{"compound": "HgZn7Te8", "space_group": "Pm", "system": "+1.5% biaxial strain in the (010) plane", "method": "PBE0@PBE", "theoretical smallest direct gap [eV]": 2.155}
{"compound": "Zn8CdMgSe10", "space_group": "P3m1", "system": "-1.5% biaxial strain in the (10-10) plane", "method": "DFT (PBEsol)", "theoretical smallest direct gap [eV]": 0.972}
{"compound": "Al2In3Sc2N7", "space_group": "R3m", "system": "+1.5% uniaxial strain along [0001]", "method": "DFT-LDA", "theoretical smallest direct gap [eV]": 1.815}
{"compound": "ZnPbTe2", "space_group": "P3m1", "method": "hybrid DFT (HSE06)", "theoretical smallest direct gap [eV]": 1.818}
{"compound": "Cd3MgO4", "space_group": "Cm", "method": "DFT (r2SCAN)", "theoretical smallest direct gap [eV]": 0.735}
{"compound": "rock-salt NaCl", "space_group": "Fm-3m", "method": "GW (G0W0 from PBE)", "theoretical smallest direct gap [eV]": 8.117, "lab value": "band gap = 8.5 eV (NaCl structure, approximate value)"}
{"compound": "GaIn3N4", "space_group": "Pm", "system": "+3% uniaxial strain along [010]", "method": "HSEsol", "theoretical smallest direct gap [eV]": 0.963}
{"compound": "elpasolite Cs2LiLaCl6", "space_group": "Fm-3m", "system": "at 4 GPa", "method": "rSCAN", "theoretical smallest direct gap [eV]": 5.457}
{"compound": "Al5Ga3N8", "space_group": "P-4", "system": "-3.6% biaxial strain in the (100) plane", "method": "PBE+D3(BJ)", "theoretical smallest direct gap [eV]": 3.184}
{"compound": "Na2PtO3", "space_group": "Fddd", "system": "-3% biaxial strain in the (001) plane, other dimensions held", "method": "WC", "theoretical smallest direct gap [eV]": 1.707}
{"compound": "CdPTe3", "space_group": "C2/m", "system": "-2.25% uniaxial strain along [100], other dimensions held", "method": "PBE+D3(BJ)", "theoretical smallest direct gap [eV]": 0.470}
{"compound": "ScTaO4", "space_group": "P-4m2", "system": "at 4.5 GPa", "method": "DFT (PBEsol)", "theoretical smallest direct gap [eV]": 2.986}
{"compound": "bismuth(III) telluride", "space_group": "R-3m", "system": "+2% biaxial strain in the (0001) plane", "method": "HSE03", "theoretical smallest direct gap [eV]": 0.347, "lab value": "unstrained Bi2Te3 (R-3m): smallest direct gap = 0.18 eV"}
{"compound": "double perovskite MoCaBa2O6", "system": "-1.5% biaxial strain in the (001) plane", "method": "DFT (PBE)", "theoretical smallest direct gap [eV]": 2.180}
{"compound": "AlGa2As3", "space_group": "P3m1", "system": "-1.5% biaxial strain in the (0001) plane", "method": "GW (G0W0 from PBE)", "theoretical smallest direct gap [eV]": 1.625}
{"compound": "Zn2CdMgSe4", "space_group": "P3m1", "method": "HSE06@PBE", "theoretical smallest direct gap [eV]": 1.751}
{"compound": "GaZnScO4", "space_group": "R3m", "method": "DFT (PBE)", "theoretical smallest direct gap [eV]": 2.370}
{"compound": "HgCdS2", "space_group": "P63mc", "method": "DFT-LDA", "remark": "doubtful: the gap is so narrow that the bands may be crossed or inverted", "theoretical smallest direct gap [eV]": 0.022}
{"compound": "Li7NbO6", "space_group": "R3", "method": "PBE0@PBE", "theoretical smallest direct gap [eV]": 6.830}
{"compound": "ZrHfBa2O6", "space_group": "P4/mmm", "system": "at 1.5 GPa", "method": "DFT-LDA", "theoretical smallest direct gap [eV]": 3.418}
{"compound": "PbSiP2", "space_group": "P3m1", "method": "hybrid DFT (HSE06)", "theoretical smallest direct gap [eV]": 1.617}
{"compound": "ZnPbI4", "space_group": "P3m1", "method": "GLLB-SC", "theoretical smallest direct gap [eV]": 2.880}
{"compound": "Ge5Si3", "space_group": "Pmm2", "system": "+1.5% uniaxial strain along [100]", "method": "DFT-LDA", "theoretical smallest direct gap [eV]": 0.485}
{"compound": "Pb2PTaO6", "space_group": "Amm2", "method": "HSE06@PBE", "theoretical smallest direct gap [eV]": 2.838}
{"compound": "Sc2Ge2Te5", "space_group": "P-3m1", "system": "+0.5% biaxial strain in the (11-20) plane", "method": "hybrid DFT (HSE06)", "theoretical smallest direct gap [eV]": 1.121}
{"compound": "wurtzite SiGe", "space_group": "P63mc", "system": "+1.6% biaxial strain in the (10-10) plane", "method": "GW (G0W0 from PBE)", "remark": "doubtful: the step to a band edge, which was taken from another method's bands, may not hold here", "theoretical smallest direct gap [eV]": 0.968}
{"compound": "NaCl-type sodium bromide", "method": "GW (G0W0 from PBE)", "theoretical smallest direct gap [eV]": 6.621, "lab value": "band gap = 7.1 eV"}
{"compound": "Ag2CO3", "space_group": "P21/m", "system": "+4.5% biaxial strain in the (100) plane, other dimensions held", "method": "HSE06@PBE", "theoretical smallest direct gap [eV]": 2.706}
{"compound": "epsilon-iron monosilicide", "system": "-0.5% biaxial strain in the (111) plane", "method": "hybrid DFT (HSE06)", "remark": "doubtful: the step to a band edge, which was taken from another method's bands, may not hold here", "theoretical smallest direct gap [eV]": 1.436, "lab value": "unstrained FeSi (P213): smallest direct gap = 0.08 eV (single crystal, 4.2 K, infrared reflectivity and THz spectroscopy)"}
{"compound": "tin carbide", "space_group": "P63mc", "system": "+3% biaxial strain in the (0001) plane, other dimensions held", "method": "HSE06@PBE", "theoretical smallest direct gap [eV]": 1.130}
{"compound": "SnGeSb4S8", "space_group": "Cm", "method": "DFT (PBE)", "theoretical smallest direct gap [eV]": 0.559}
{"compound": "AgHgSbS3", "space_group": "Cc", "system": "on the lattice of AgHgAsS3", "method": "DFT (PBEsol)", "theoretical smallest direct gap [eV]": 1.095}